delafossite CuAlO$_2$ (R$\bar{3}$m, no. 166); DFT-r2SCAN; V/N: 9.9 Å^3/atom [lab value: volume 10.04 Å³/atom (diffraction)]
θ-Al2O3 (C2/m), (100) surface, 11.6 Å film; MACE-MPA-0 (machine-learned potential); surface energy per unit area: 0.63 J/m² [lab value: Al2O3 (phase not stated): mean surface energy 0.905 J/m² (polycrystal)]
CaFe$_2$PAs(100) surface (I4mm, no. 107), 3.9 Å thin film; DFT (LDA) (remark: doubtful); ionisation energy: 4.89 eV
V2PAsS6 (Cm), sheet, 1 layer; PBE+D3(BJ); energy of cleavage: 0.39 J/m²
ordered Si$_{0.5}$Ge$_{0.5}$O$_2$ (Cmmm, no. 65), V$_\text{O}^{0}$ (next to 1 Ge and 2 Si), 24-atom simulation cell; DFT-PBE; average displacement of first-nearest-neighbor atoms away from the defect site: -0.171 Å; maximum change in position of a host atom: 0.719 Å
layered hexagonal AlN(0001) surface, 18.8 Å thin film; DFT-PBE; calculated lowest direct band-gap energy E$_{dir}$: 3.130 eV [lab value: AlN (F-43m): smallest direct gap 5.93 eV (film, spectroscopic ellipsometry)]
ordered In$_{0.5}$Ga$_{0.5}$N(11$\bar{2}$0) surface (R3m, no. 160), 6.8 Å thin film; DFT-PBE; electron affinity (EA): 4.54 eV
Mo₃ReS₇Te (P3m1), neutral Re antisite on the Mo site (site 1 of 3), 36-atom simulation cell, with respect to the elemental phases; r2SCAN+rVV10; formation enthalpy: 1.94 eV
TaMoS$_4$ (P$\bar{6}$m2, no. 187), -1% biaxial strain in the (0001) plane; PBE+D3(BJ) (remark: doubtful); average DOS within approximately ±0.4 eV of the Fermi level: 0.324 states/eV per atom
SrSbSe$_3$ (R$\bar{3}$, no. 148), two-dimensional structure, 1L; PET-OMat-S+D3(BJ) (machine-learned potential); ΔH$_f$: -0.70 eV/atom
PtNi3Ge2Si2 (Amm2); DFT-PBE; average DOS within approximately ±0.4 eV of the Fermi level: 0.296 states/eV per atom
beta-InSe, two-dimensional structure, 2L; DFT (LDA); energy of cleavage: 0.16 J/m²
ε-Ag$_3$Sn(100) surface (Pmmn, no. 59), 7.2 Å thin film; DFT-PBEsol; work function Φ: 4.50 eV
Hf5Co4Ni (P4/mmm); DFT-PBEsol; ΔH$_f$: -0.41 eV/atom
VMoO$_5$ (P4/n, no. 85), N$_\text{O}$ (1-fold site), dopant: N, 10%; DFT (LDA); average DOS within approximately ±0.4 eV of the Fermi level: 0.142 states/eV per atom; electron spin polarization in an energy window around E$_F$: 14.84 %; total spin magnetic moment of the cell: 0.488 μB; largest local magnetic moment (spin contribution): 0.281 μB
Hf$_5$CN$_4$(001) surface (I4/m, no. 87), 9.1 Å thin film; DFT-PBE; average DOS within approximately ±0.2 eV of the Fermi level: 0.284 states/eV per atom
NaCdSb (Pnma, no. 62), In$_\text{Cd}$, 1 of 8 replaced; MACE-MPA-0+D3(BJ) (machine-learned potential); ΔE$_{sub}$: 0.25 eV
Mg$_2$SnSiN$_4$(100) surface (I$\bar{4}$, no. 82), 11.8 Å thin film; DFT-PBEsol; electron affinity (EA): 5.08 eV
Si$_3$CGe$_2$ (P3m1, no. 156); PET-OMat-S (machine-learned potential); ΔH$_f$: 0.32 eV/atom
Ba2PtAuAs2 (P-6m2), (11-20) surface, 6.7 Å film; SevenNet-0 (machine-learned potential); surface energy per unit area: 0.53 J/m²
TaNbN2 (Pmc21), (010) surface, 17.2 Å film; DFT-PBE; surface energy per unit area: 0.94 J/m²
In₂Ga₂SeSTe₂, 2D slab; DFT (LDA) (remark: doubtful); electron affinity (EA): 4.20 eV
TiSn$_2$Se$_6$ (C2/m, no. 12); PBE+D3(BJ); mean interlayer distance: 5.837 Å
LaCuOS(100) surface (P4/nmm, no. 129), 3.9 Å thin film; DFT-PBEsol; ionisation energy: 4.27 eV
pyrite-type ZnSe$_2$(110) surface, 6.7 Å thin film; DFT-HSE06; electron affinity (EA): 4.00 eV
Ga$_2$AlP$_3$ (P3m1, no. 156), V$_\text{P}^{0}$ (next to 3 Al and 1 Ga), 24-atom simulation cell; DFT-PBE (remark: doubtful: the moment doesn't fit the electron count, so bands are partly filled on this k-mesh); total spin magnetic moment of the cell: 0.776 μB; largest local magnetic moment (spin contribution): 0.054 μB
ScIrSi$_3$ (I4mm, no. 107); MACE-MPA-0 (machine-learned potential); ΔH$_f$: -0.64 eV/atom
ordered GeSe$_{0.5}$S$_{0.5}$, two-dimensional structure; DFT-PBE; average distance from each atom to its closest neighbor: 2.463 Å; thickness between the outermost atoms: 2.573 Å; unit cell dimension a: 5.772 Å; b-axis lattice constant: 5.780 Å; average nearest-neighbor distance around Se (CN = 3): 2.621 Å; average nearest-neighbor distance around S (CN = 3): 2.468 Å
RbCl (R$\bar{3}$m, no. 166), S$_\text{Cl}$, +1% (111) epitaxial strain, dopant fraction 1/16; DFT-PBE; calculated widest gap in the density of states around E$_F$: 3.633 eV; calculated occupied-unoccupied gap: 0.000 eV [lab value: undoped RbCl (rocksalt, Fm-3m): band gap 8.2 eV (80 K, direct, Γ15(3/2)-Γ1 interband threshold, optical absorption)]
sudburyite (PdSb) (P6$_3$/mmc, no. 194); DFT-PBE; V/N: 21.1 Å^3/atom [lab value: volume 20.10 Å³/atom (diffraction)]
ordered Cd$_{0.5}$Zn$_{0.5}$Te(11$\bar{2}$0) surface (R3m, no. 160), 9.0 Å thin film; PW91; ionisation energy: 5.37 eV
YSc$_5$N$_6$(100) surface (C2/m, no. 12), 14.6 Å thin film; DFT-PBE; average distance from each atom to its closest neighbor: 2.167 Å; slab thickness d between the centres of the outermost atoms: 13.05 Å; shortest interatomic contact: 1.993 Å